Calculated properties

DFT (r2SCAN) gives TaWIrNi₅ intermetallic (#38) a density of states within about 0.2 eV of the Fermi energy of 0.632 states/eV per atom, a Hill-averaged shear modulus G_H of 105.7 GPa, a polycrystalline Young's modulus (Hill) of 280.7 GPa, a Voigt-Reuss-Hill Poisson ratio ν_VRH of 0.328, a polycrystalline longitudinal sound velocity of 5.373 km s⁻¹ and a polycrystalline transverse sound velocity of 2.721 km s⁻¹.
DFT-PBEsol predicts that HfZr₄Hg intermetallic (#123) has a density of states within about 0.2 eV of the Fermi energy of 1.076 states/eV per atom, a Hill-averaged shear modulus G_H of 37.29 GPa, a polycrystalline Young's modulus (Hill) of 99.97 GPa, a single-crystal elastic constant C11 of 160.2 GPa, a single-crystal elastic constant C12 of 57.90 GPa and a single-crystal elastic constant C13 of 89.86 GPa.
DFT (LDA) predicts that CoNi₂AuIn₂ intermetallic (#115) (remark: not the ground state) has a density of states within about 0.2 eV of the Fermi energy of 1.336 states/eV per atom, a spin polarization ratio near the Fermi energy of -64.04 % and a maximum spin magnetic moment on a single atom of 1.183 Bohr magnetons.
DFT (r2SCAN) predicts that RaCr2Bi2 (I4/mmm) (at 1.5 GPa) has a density of states within about 0.2 eV of the Fermi energy of 0.480 states/eV per atom and a maximum spin magnetic moment on a single atom of 3.962 Bohr magnetons.
hybrid DFT (HSE06) predicts that YCo₂Ga₂ intermetallic (#139) has a density of states within about 0.2 eV of the Fermi energy of 0.373 states/eV per atom.
GW (G0W0@PBE) predicts that Hf₂RuIr intermetallic (#225) has a density of states within about 0.2 eV of the Fermi energy of 0.955 states/eV per atom and a ⟨v_F⟩ of 3.854 10⁵ m/s.
LDA (VWN) predicts that CoAg₂ intermetallic (#139) has a density of states within about 0.2 eV of the Fermi energy of 1.146 states/eV per atom, a ⟨v_F⟩ of 2.824 10⁵ m/s, a spin polarization ratio near the Fermi energy of -75.52 % and a maximum spin magnetic moment on a single atom of 1.685 Bohr magnetons.
WC gives ZrGe₂ (zirconium germanide) (#180) (same cell size and shape as TiGe₂) a density of states within about 0.2 eV of the Fermi energy of 0.402 states/eV per atom.
hybrid DFT (HSE06) gives TaBa₂GeO₆ (#123) a density of states within about 0.2 eV of the Fermi energy of 0.065 states/eV per atom, a Hill-averaged shear modulus G_H of 89.28 GPa, a polycrystalline Young's modulus (Hill) of 214.8 GPa, a single-crystal elastic constant C11 of 309.0 GPa, a single-crystal elastic constant C12 of 92.58 GPa and a single-crystal elastic constant C13 of 63.40 GPa.
DFT-PBEsol gives V4InC2As (P-6m2) a density of states within about 0.2 eV of the Fermi energy of 0.619 states/eV per atom, a Hill-averaged shear modulus G_H of 119.5 GPa, a polycrystalline Young's modulus (Hill) of 296.2 GPa, a single-crystal elastic constant C11 of 331.5 GPa, a single-crystal elastic constant C12 of 99.00 GPa and a single-crystal elastic constant C13 of 131.1 GPa.
r2SCAN+D3(BJ) gives GaAlBi₂ intermetallic (#186) (remark: doubtful) a density of states within about 0.2 eV of the Fermi energy of 0.373 states/eV per atom.
GAM gives Sc4InSnC2 (P-6m2) a density of states within about 0.2 eV of the Fermi energy of 0.497 states/eV per atom.
vdW-DF predicts that Co₂LiSi (cobalt lithium silicide) (#225) has a density of states within about 0.2 eV of the Fermi energy of 0.613 states/eV per atom and a ⟨v_F⟩ of 3.702 10⁵ m/s.
mBEEF predicts that VCo₃ intermetallic (#139) (same cell size and shape as VPd₃) (remark: doubtful: the run may have ended in a false, metastable or unconverged electronic or spin state) has a density of states within about 0.2 eV of the Fermi energy of 1.092 states/eV per atom, a ⟨v_F⟩ of 1.755 10⁵ m/s, a spin polarization ratio near the Fermi energy of 25.71 % and a maximum spin magnetic moment on a single atom of 1.770 Bohr magnetons.
HSEsol gives PtZn₂Ag₂ intermetallic (#8) a density of states within about 0.2 eV of the Fermi energy of 0.197 states/eV per atom.
r2SCAN+D3(BJ) gives Ti₂Ag intermetallic (#139) (ε_[001] = -1.5%, uniaxial) a density of states within about 0.2 eV of the Fermi energy of 0.521 states/eV per atom, a ⟨v_F⟩ of 3.989 10⁵ m/s, an E_strained − E_unstrained of 0.377 meV per atom and a uniaxial stress σ (positive in tension) of -0.853 GPa.
DFT (r2SCAN) predicts that In₂SnGeP₄ (#42) (biaxially strained by +3% in the (001) plane) has a density of states within about 0.2 eV of the Fermi energy of 0.092 states/eV per atom, an E_strained − E_unstrained of 12.86 meV per atom and a direction-averaged in-plane stress σ_ip (positive for tension) of 2.806 GPa.
DFT-PBEsol predicts that Fe₈Ag intermetallic (#139) has a density of states within about 0.2 eV of the Fermi energy of 1.014 states/eV per atom, a spin polarization ratio near the Fermi energy of -16.45 % and a maximum spin magnetic moment on a single atom of 2.433 Bohr magnetons.
In experiments on PtCo (P4/mmm), the ordered moment is 1.7 μB (for Co, on a powder). rSCAN predicts that fct PtCo has a density of states within about 0.2 eV of the Fermi energy of 0.760 states/eV per atom, a ⟨v_F⟩ of 4.593 10⁵ m/s, a spin polarization ratio near the Fermi energy of -60.44 % and a maximum spin magnetic moment on a single atom of 2.158 Bohr magnetons.
optB88-vdW gives NiIn₄ intermetallic (#229) (remark: doubtful) a density of states within about 0.2 eV of the Fermi energy of 0.619 states/eV per atom.
hybrid DFT (HSE06) predicts that tetragonal YSi₂ (+1% biaxial strain in (110), no Poisson relaxation) has a density of states within about 0.2 eV of the Fermi energy of 0.266 states/eV per atom, an E_strained − E_unstrained of 2.400 meV per atom and a direction-averaged in-plane stress σ_ip (positive for tension) of 2.075 GPa.
optB88-vdW predicts that GaSnBi intermetallic (#107) (biaxially strained by -0.5% in the (100) plane) has a density of states within about 0.2 eV of the Fermi energy of 0.516 states/eV per atom and a ⟨v_F⟩ of 10.75 10⁵ m/s.
DFT (r2SCAN) predicts that Zr5IrIn4 (P4/mmm) has a density of states within about 0.2 eV of the Fermi energy of 0.638 states/eV per atom.
hybrid DFT (HSE06) predicts that CuNiO₂ (copper nickel oxide) (#98) (biaxially strained by +3% in the (100) plane) has a density of states within about 0.2 eV of the Fermi energy of 0.320 states/eV per atom, an E_strained − E_unstrained of 11.19 meV per atom and a direction-averaged in-plane stress σ_ip (positive for tension) of 6.109 GPa.